Computed values

| crystal | symmetry | case | theory | result | expt. |
|---|---|---|---|---|---|
| tungsten manganese oxide WMnO₄ | Cmmm | - | SevenNet-0 (machine-learned potential) | frequency of the lowest Γ-point optical mode (negative values denote imaginary frequencies) -28.69 cm-1 | - |
| InGaPAs | Pmm2 | - | MACE-MPA-0 (machine-learned potential) | frequency of the lowest Γ-point optical mode (negative values denote imaginary frequencies) 72.09 cm-1 | - |
| alpha-cristobalite SiO2 | P41212 | - | PBE | frequency of the lowest Γ-point optical mode (negative values denote imaginary frequencies) 38.74 cm-1; ε$_{∞}$ (isotropic average) 2.220; mean long-wavelength refractive index 1.490; birefringence (n$_{e}$ − n$_{o}$) -0.003 | electronic permittivity 2.21 (in the basal plane), refractive index 1.487 (low-cristobalite, at 589 nm, 298 K, synthetic, mean index, white light, immersion), size of the birefringence 0.003 (α-cristobalite, at 589 nm, approximate value) |
| HfZr2NbS8 | Pmm2 | - | SevenNet-l3i5 (machine-learned potential) | frequency of the lowest Γ-point optical mode (negative values denote imaginary frequencies) -44.01 cm-1 | - |
| SnSi$_{4}$Ge$_{5}$ | I$\bar{4}$ | - | GFN1-xTB (tight binding) | frequency of the lowest Γ-point optical mode (negative values denote imaginary frequencies) 72.38 cm-1 | - |
| GeS$_{2}$ | Ibam | in the SiS$_{2}$ lattice | rVV10 | frequency of the lowest Γ-point optical mode (negative values denote imaginary frequencies) 80.95 cm-1 | - |
| Mg2SbBr | R3m | - | LDA | frequency of the lowest Γ-point optical mode (negative values denote imaginary frequencies) 41.61 cm-1 | - |
| Ga8P3As2Sb3 | Pm | - | SevenNet-0 (machine-learned potential) | frequency of the lowest Γ-point optical mode (negative values denote imaginary frequencies) 50.74 cm-1 | - |
| Ba3TaTi2O9 | P4/mmm | - | MACE-MPA-0 (machine-learned potential) | frequency of the lowest Γ-point optical mode (negative values denote imaginary frequencies) -71.21 cm-1 | - |
| Fe$_{2}$CoNi$_{2}$ | I4mm | - | MACE-MPA-0 (machine-learned potential) | frequency of the lowest Γ-point optical mode (negative values denote imaginary frequencies) 111.1 cm-1 | - |
| Ta5C3 | P63/mcm | - | PBEsol | frequency of the lowest Γ-point optical mode (negative values denote imaginary frequencies) -241.8 cm-1 | - |
| BaSrHfTiO$_{6}$ | P4/nmm | - | SevenNet-0 (machine-learned potential) | frequency of the lowest Γ-point optical mode (negative values denote imaginary frequencies) -251.0 cm-1 | - |
| Cd$_{3}$HgS$_{4}$ | P3m1 | in the Cd$_{3}$HgSe$_{4}$ lattice | Stillinger-Weber (force field) | frequency of the lowest Γ-point optical mode (negative values denote imaginary frequencies) 49.41 cm-1 | - |
| ScHf3Al12 | P4mm | - | SevenNet-l3i5 (machine-learned potential) | frequency of the lowest Γ-point optical mode (negative values denote imaginary frequencies) 38.64 cm-1 | - |
| B$_{2}$NP | P3m1 | -1% strain applied along the [1$\bar{1}$00] axis | PBEsol | frequency of the lowest Γ-point optical mode (negative values denote imaginary frequencies) 267.4 cm-1 | - |
| MgHfO3 | R-3 | - | PBE | frequency of the lowest Γ-point optical mode (negative values denote imaginary frequencies) 124.4 cm-1 | - |
| Pb$_{2}$ZrTiO$_{6}$ | R3m | - | PBEsol | frequency of the lowest Γ-point optical mode (negative values denote imaginary frequencies) -67.25 cm-1; ε$_{∞}$ (isotropic average) 6.915; mean long-wavelength refractive index 2.630; birefringence (n$_{e}$ − n$_{o}$) -0.095 | PbZr0.5Ti0.5O3 (alloy, P4mm): refractive index 2.54 (film, ellipsometry at 633 nm); PbZr0.5Ti0.5O3 (perovskite, P4mm): electronic permittivity 5.64 (film, spectroscopic ellipsometry) |
| Cu$_{2}$InGaO$_{4}$ | P$\bar{3}$m1 | +1% strain applied along the [0001] axis | PBEsol | frequency of the lowest Γ-point optical mode (negative values denote imaginary frequencies) 44.53 cm-1 | - |
| Fe$_{2}$Co$_{3}$Pd$_{3}$ | Pmmm | - | MACE-MPA-0 (machine-learned potential) | frequency of the lowest Γ-point optical mode (negative values denote imaginary frequencies) 104.7 cm-1 | - |
| AlB$_{2}$N$_{2}$P | Cm | -0.5% strain applied along the [001] axis | PBE+D3(BJ) | frequency of the lowest Γ-point optical mode (negative values denote imaginary frequencies) 178.3 cm-1; ε$_{∞}$ (isotropic average) 5.940; mean long-wavelength refractive index 2.437 | - |
| Sr2PdO3 | Immm | - | r2SCAN | frequency of the lowest Γ-point optical mode (negative values denote imaginary frequencies) -89.49 cm-1 | - |
| TiSi | Cmmm | - | PBEsol | frequency of the lowest Γ-point optical mode (negative values denote imaginary frequencies) 145.6 cm-1 | - |
| ScLu$_{2}$AlO$_{6}$ | P$\bar{6}$m2 | - | PBE | frequency of the lowest Γ-point optical mode (negative values denote imaginary frequencies) 71.05 cm-1 | - |
| In$_{3}$GaSe$_{4}$ | P3m1 | - | PBE+D3(BJ) | frequency of the lowest Γ-point optical mode (negative values denote imaginary frequencies) 17.43 cm-1 | - |